Calculated properties

Crystal, Symmetry, System, Theory, Remark, Result, expt.
ScNi4As2, "P4_2/mnm, no. 136", helium in an interstitial position (He_{i}), DFT (r2SCAN), in a cell of 28 atoms, Eb of one added He atom -2.61 eV; V(host + one He atom) − V(host) 5.4 Å3, -
CaGeO3 perovskite, Pnma, -, hybrid DFT (HSE06), -, calculated minimum direct band gap 3.94 eV, -
TlMoO3(2 1 1) surface, "Pm-3m, no. 221", -, r2SCAN+rVV10, -, surface energy σ 0.92 J/m2, -
YBiSeS2, "R3m, no. 160", -, hybrid DFT (HSE06), -, calculated minimum direct band gap 1.65 eV; calculated Eg^SOC 0.84 eV, -
LiNdW2O8, "I-4, no. 82", -, DFT (r2SCAN), -, density 6.88 g/cm3; decomposition energy (negative if stable) 21 meV per atom, -
NaZr8Al2Bi4N4, "Pm, no. 6", -, DFT (r2SCAN), -, volume per atom 20.0 A^3/atom, -
BiIrMo3O12, "P2_1/c, no. 14", -, DFT (r2SCAN), -, calculated energy gap 1.91 eV, -
ruthenium diantimonide (RuSb2), "Pa-3, no. 205", -, DFT (r2SCAN), -, ΔEf 0.05 eV/atom, "RuSb2 (Pnnm): formation enthalpy -50.39 kJ/mol (powder, high-temperature direct synthesis calorimetry)"
Mg3Ni3Al2, "R-3m, no. 166", -, DFT (r2SCAN), -, bulk modulus 104 GPa, -
TiFeSi2, "Pbam, no. 55", -, DFT (r2SCAN), -, ΔEf -0.56 eV/atom, -
PrIrTe, "F-43m, no. 216", -, r2SCAN+rVV10, 4f moments left out, magnetization M 0.00 Bohr magnetons per atom, -
Ti2Ir2PtZn(1 0 0) surface, "C2/m, no. 12", -, DFT (r2SCAN), -, surface energy σ 2.25 J/m2, -